O12Sc6Te (space group R-3) by DD-r²SCANH with spin-orbit coupling => DD-r2SCANH minimum direct gap minus fundamental gap 0.00 eV
Ag5Mg2Sn (space group Pbam), C_i center by r²SCAN => binding energy of an extra carbon atom to the host lattice -2.93 eV, V(host + one C atom) − V(host) 9.7 Å^3, C-induced change in net cell magnetic moment (one atom added) 0.00 μ_B
Ca2ScPt7As3 (space group I-4m2), (001) surface by r²SCAN => surface formation energy 1.1 J/m2
CaLu2Se4 (space group Pnma) by r²SCAN => formation energy from the elements -2.2 eV/atom
Al3GaP4 (space group P-43m), Li_Ga center by the study of a defect (r²SCAN, against HSE06's band edges, with one trapped carrier's self-interaction removed) => formation energy of the defect with the Fermi level at mid-gap, under growth conditions that favour it 1.95 eV
Pt2Cu7 (space group Cmcm) by r²SCAN => mean atomic volume 12 Å3/atom
NaBa3TaO6 (space group R-3c) by HSE => formation energy from the elements -2.8 eV/atom
enargite-type copper selenophosphate, V_Cu× center by r²SCAN => change in total supercell magnetisation on introducing a vacancy 0.00 μ_B
AgCd2InSe4 (space group I-42m), (102) facet, slab: large by the study of adsorption in HSE06+D4 (starting from r²SCAN+rVV10's structures) (remark: at this coverage) => energy of adsorption of hydrogen from D4-corrected HSE06 0.82 eV
MnNdO4 (space group P2_1/c) by r²SCAN => formation energy from the elements -2.6 eV/atom
B2CaRh2 (space group I4/mmm) by r²SCAN => mean atomic volume 15 Å3/atom; vs experiment: B2CaRh2 (Fddd): volume = 14.29 Å³/atom (diffraction)
Cr5B3 (space group I4/mcm), (101) surface, no spin by r²SCAN => surface formation energy 3.8 J/m2